Simulation summary

Formula  Symmetry  Case  Theory  Remark  Result
Sc2O  P-3m1  -  r2SCAN  -  density 3.81 g/cm³; energy above competing phases 30 meV/atom; cohesive energy 5.75 eV/atom; states at Fermi level 0.41 per eV per atom
Mg2MnIr5B2  P4/mbm, #127  -  r2SCAN  -  calculated band gap 0.00 eV
NaSrBi2  C2/m, #12  ISPIN = 1  r2SCAN  -  density 5.82 g/cm³; cohesive energy 2.45 eV/atom; states at Fermi level 0.29 per eV per atom
Hf3AlC2 MAX phase  -  pH: 7  a Pourbaix diagram (r2SCAN, with tabulated energies of ions and oxides)  -  driving force to decompose in water at pH 7 and 1.23 V 7.58 eV per atom; share of its atoms other than O and H that dissolve or leave as gas at pH 7 and 1.23 V 33 %; volume of the solids with oxygen that it turns into at pH 7 and 1.23 V, over its own 1.6
CuMg2InSe4  Cm  -  HSE06  -  calculated least direct gap 1.03 eV; density 4.39 g/cm³; energy above competing phases 28 meV/atom
MgCo7Si16  Fm-3m, #225  dilute Mg solute  r2SCAN  -  heat of solution of the dopant 1.34 eV; heat of solution of the dopant at saturation 1.52 eV; change of volume by one atom of the dopant 6.6 Å³; binding energy of the dopant with a vacancy 0.64 eV
B4C  Cm  -  G0W0 with the Wannier-Mott model (from r2SCAN)  with the binding by the Wannier-Mott model  energy of the lowest direct exciton by G0W0 and the Bethe-Salpeter equation 4.27 eV
HfSe2  P-3m1, #164  -  r2SCAN, without spin-orbit coupling, over all directions  -  mean electron mass 0.48 electron masses
zinc blende SiC  -  substitutional Mn impurity at the Si site  r2SCAN, against HSE06's band edges  -  defect's donor level, below the conduction-band bottom 0.68 eV; defect's acceptor level, above the valence-band top 2.01 eV; defect's deepest level, from the nearer band edge 0.68 eV
NdIO5  C2/c  Zr on Nd's site  the study of a defect (r2SCAN, against HSE06's band edges)  -  defect's formation energy in mid-gap, under the growth that favours it 1.05 eV; defect's formation energy in mid-gap on its cheapest site, under the growth that favours it 1.05 eV
(0001) ZnTc2O8 surface  P-3m1, #164  -  r2SCAN+rVV10  -  semilocal electron affinity 5.52 eV; semilocal ionisation energy 9.04 eV
(10-13) MoCoP2 surface  P63/mmc, #194  ISPIN = 1  r2SCAN  -  surface energy 1.85 J/m²
La2ScSi2  P4/mbm  -  r2SCAN  -  volume 25.6 Å³ per atom
(1 1 0) BaS surface  Pm-3m, #221  -  r2SCAN+rVV10  -  surface energy 0.70 J/m²
Mg2Rh3Si  Cmmm  -  RPBE  -  adsorption energy of H by RPBE -0.57 eV; adsorption energy of CO by RPBE -1.813 eV; adsorption energy of H less that of CO by RPBE 1.24 eV
MnSc2O4  Fd-3m, #227  ion: Cu, by: interstitial, directions: 1  HSE06 (on a learned potential's structures, which DFT didn't relax again where its forces were small, with any size correction from that potential's own relaxations, and in HSE06's lattice)  -  migration barrier for interstitial Cu along the easiest path, by HSE06 0.435 eV